At the PW91+U level, the (110) facet of chalcopyrite AlCuS₂ (5.7 Å film) shows an electron affinity of 4.7 eV. At the DFT (PBEsol) level, the (100) facet of CoFe₂Ni (I4̄m2, #119) (6.9 Å film) shows a specific surface energy of 2.8 J m⁻². According to SevenNet-l3i5 (machine-learned potential), GePd₄Pt₂Si₂ (Amm2, #38) has a Hill shear modulus of 31.40 GPa, a Young's modulus E in the Hill approximation of 88.72 GPa, an isotropic Poisson ratio (VRH) of 0.413, a polycrystalline longitudinal elastic wave velocity v_l of 4.267 km s⁻¹, a transverse sound velocity v_t of the polycrystalline aggregate of 1.646 km s⁻¹ and a Debye temperature (elastic) of 225.1 K. According to r2SCAN meta-GGA, the (001) facet of monoclinic O₂Zr (P2₁/c, #14) (10.6 Å film) (remark: doubtful: a label or description may not fit the structure that was computed) has an E_vac − E_VBM of 7.4 eV. When BiTe (P-3m1) is measured, a = 6.47 Å (298 K). At the PBE+D3(BJ) level, tsumoite (BiTe) shows a lattice parameter a of 4.415 Å and a c of 23.82 Å. At the DFT (PBEsol) level, the (110) facet of cubic Mg₂Sn (4.8 Å film) shows an electron affinity of 3.3 eV. According to PET-OMat-S (machine-learned potential), indium on the aluminum site (InAl) in AlCTaTi (P3̄m1, #164) (1 in 8) has a ΔE_sub of 0.5 eV. At the DFT (PBEsol) level, tantalum on the titanium site (TaTi) in AlCTi₂ MAX phase (1 in 16) shows a lattice parameter a of 3.044 Å, a c of 13.62 Å, a doped-site bond distance d_avg, averaged over the 3 nearest neighbours of 2.124 Å and a ΔV/V (per-atom volumes) of 0.244 %. At the DFT (PBEsol) level, the (010) facet of α-AlHO₂ (4.3 Å film) shows an electron affinity of 4.6 eV. As measured, HfReSi (P-62m) has a = 6.924, c = 3.389 Å (X-ray powder diffraction). According to r2SCAN meta-GGA, HfReSi (P6̄2m, #189) has a lattice parameter a of 6.932 Å and a c of 3.380 Å. According to DFT (PBE), the (100) facet of ordered Ta₀.₅Nb₀.₅Sb (Imm2, #44) (7.3 Å film) has a workfunction of 4.4 eV. At the HSE06@PBE level, the (100) surface of RbAuI3 (C2/m) (17.6 Å film) shows a calculated minimum direct energy gap of 1.245 eV.